DFT results

When Ir2 La3 O1 in C2/c is calculated with r2SCAN, the volume per atom is 23.8 A^3/atom. When Cr2 Cs1 Se4 in P2/m is calculated with r2SCAN, the volume per atom is 28.2 A^3/atom. We ran r2SCAN on PbIn3O6 in R-3 and found that its volume per atom is 14.0 A^3/atom. When Co2 Ga1 U1 in P2_1/m is calculated with r2SCAN, the volume per atom is 15.4 A^3/atom. We ran r2SCAN on V3Zn2N in P4132 and found that its volume per atom is 11.6 A^3/atom. We ran r²SCAN+rVV10 on BaSe3 in Aea2 and found that its volume per atom is 31.6 A^3/atom. When BaSe3 (P-421m) is measured, the volume is 28.15 Å³/atom (diffraction). When Ce2 Cu2 Mg1 in P4/mbm is calculated with r2SCAN, the volume per atom is 23.4 A^3/atom. We ran r2SCAN on Ba2 Ni1 O6 Te1 in R-3m and found that its volume per atom is 13.9 A^3/atom. Experiment gives it a volume of 13.87 Å³/atom (diffraction). When Br1 I2 K3 in P-3m1 is calculated with r2SCAN, the volume per atom is 41.6 A^3/atom. When In1 Mg2 N1 in P6_3/mmc is calculated with HSE06, the volume per atom is 17.1 A^3/atom. We ran r2SCAN on Al1 Fe1 Hf1 in Cmcm and found that its volume per atom is 15.7 A^3/atom. We ran PBEsol on Sc5Ge4 in Pnma and found that its volume per atom is 19.1 A^3/atom. We ran r2SCAN on O5 Ti1 Y2 in Pnma and found that its volume per atom is 11.1 A^3/atom. We ran r²SCAN+rVV10 on Cu2ZnGeTe2S2 in P21212 and found that its volume per atom is 22.2 A^3/atom. We ran r²SCAN+U on O4 V1 Zr1 in C2/m and found that its volume per atom is 13.1 A^3/atom. We ran r²SCAN+rVV10 on Ag1 As1 Hg1 O4 in Fdd2 and found that its volume per atom is 13.7 A^3/atom. When Sc2SiAs in Cmcm is calculated with r2SCAN, the volume per atom is 19.4 A^3/atom. We ran r²SCAN+rVV10 on anhydrite (calcium sulphate) in Cmcm and found that its volume per atom is 12.5 A^3/atom. Experimentally, CaSO4 (Cmcm) has a volume of 12.76 Å³/atom (diffraction). When Ba4 Ga3 Si1 in Pmm2 is calculated with r2SCAN, the volume per atom is 34.8 A^3/atom. When Au8 Ba3 in Immm is calculated with r2SCAN, the volume per atom is 26.8 A^3/atom. We ran r2SCAN on Ca1 O13 Si3 Y4 in P6_3 and found that its volume per atom is 12.2 A^3/atom. When Ag1 Te2 in Pa-3 is calculated with r2SCAN, the volume per atom is 28.8 A^3/atom. When As4 Ca1 Ga2 Sn1 in I-42m is calculated with r²SCAN+rVV10, the volume per atom is 26.9 A^3/atom. We ran r²SCAN+rVV10 on Al1 In4 Li1 Se8 in P-42m and found that its volume per atom is 27.4 A^3/atom.